Simulation summary

We ran DFT-HSE06 on GeTiO4 [C2] (using the GeSiO4 cell parameters) and found that its theoretical minimum direct band gap is 5.696 eV.
We ran PBE0 on ordered Cd0.75Hg0.25Se [Pm] and found that its theoretical minimum direct band gap is 1.759 eV.
When the calcium silver selenide CaAg2Se2 [P-3m1] is calculated with DFT-PBEsol, the theoretical minimum direct band gap is 0.472 eV.
We ran DFT-HSE06 on Sc2CuGaO5 [P3m1] and found that its theoretical minimum direct band gap is 0.363 eV.
We ran HISS on a 2D sheet of lanthanum iodide LaI3 and found that its theoretical minimum direct band gap is 3.310 eV.
When the silver copper aluminum telluride Ag3CuAl4Te8 [P-4] is calculated with DFT-HSE06, the theoretical minimum direct band gap is 2.077 eV.
We ran DFT-HSE06 on double perovskite UMgBa2O6 ((111) in-plane biaxial strain of +2%) and found that its theoretical minimum direct band gap is 3.910 eV.
When C18H4F4N4Se4 [P-1] (using the C18H4F4N4S4 cell parameters) is calculated with HSE06+D3, the theoretical minimum direct band gap is 2.154 eV and the hole effective mass m_h* harmonically averaged over directions is 2.061 mₑ.
Experiment gives Ta2O5 (Amm2) a band gap of 4.0 eV (powder, diffuse reflectance). We ran DFT-HSE06 on the tantalum oxide Ta2O5 [Pmmn] and found that its theoretical minimum direct band gap is 4.118 eV.
When ordered Cs0.5Na0.5O [C2/c] is calculated with GW (G0W0 from r2SCAN), the theoretical minimum direct band gap is 4.135 eV.
We ran HSE06@PBE on cubic spinel Ge2SiN4 ((001) in-plane biaxial strain of -2.25%) and found that its theoretical minimum direct band gap is 2.780 eV.
Experiment gives unstrained Ag3AsO4 (P-43n) a band gap of 1.6 eV (powder). We ran DFT-HSE06 on Ag3AsO4 [P-43n] ((001) in-plane biaxial strain of -2%) (remark: doubtful) and found that its theoretical minimum direct band gap is 1.247 eV.
When the zirconium niobium oxide ZrNb3O6 [R-3] is calculated with DFT-HSE06, the theoretical minimum direct band gap is 2.243 eV.
When ordered Sr0.5Ca0.5PdO3 [Amm2] is calculated with DFT-PBEsol, the theoretical minimum direct band gap is 0.719 eV.
We ran DFT-HSE06 on the yttrium scandium aluminum nitride Y3Sc3Al2N8 [R3m] (uniaxial [1-100] strain of +1.5%) and found that its theoretical minimum direct band gap is 1.831 eV, its strain energy E_s is 2.213 meV per atom and its uniaxial stress (+ tensile, − compressive) is 3.957 GPa.
When Te2PtS6 [C2/m] is calculated with r2SCAN+D3(BJ), the theoretical minimum direct band gap is 0.799 eV.
When CuAl2AsSe2 [I-4m2] (on the lattice of CuAl2PSe2) is calculated with DFT-HSE06, the theoretical minimum direct band gap is 1.956 eV.
We ran DFT-HSE06 on the gallium tin telluride Ga2SnTe [I-42d] and found that its theoretical minimum direct band gap is 0.609 eV.
In experiments on unstrained AgGaP2Se6 (α, orthorhombic, Pbca), the band gap is 2.6 eV. When AgGaP2Se6 [P-31c] (-0.5% biaxial strain in the (0001) plane) is calculated with HSE06+D3, the theoretical minimum direct band gap is 1.575 eV.
When Zn2CdSeTe2 [P3m1] is calculated with DFT-HSE06, the theoretical minimum direct band gap is 1.028 eV and the hole effective mass m_h* harmonically averaged over directions is 0.280 mₑ.
When AuBa2S2Br [R-3m] is calculated with DD-RSH-CAM, the theoretical minimum direct band gap is 4.902 eV.
We ran DFT-HSE06 on BiLa6SbO6 [Cm] and found that its theoretical minimum direct band gap is 1.297 eV.
When the silver gold bismuth oxide AgAu3Bi4O8 [R-3m] is calculated with GW (G0W0 from r2SCAN), the theoretical minimum direct band gap is 1.266 eV.
When the lithium silver chromium oxide LiAgCrO4 [I-4] (uniaxial [001] strain of +3.6%) is calculated with DFT-HSE06, the theoretical minimum direct band gap is 3.386 eV, the median optical transition energy is 7.554 eV, the strain energy E_s is 1.618 meV per atom and the uniaxial stress (+ tensile, − compressive) is 0.982 GPa.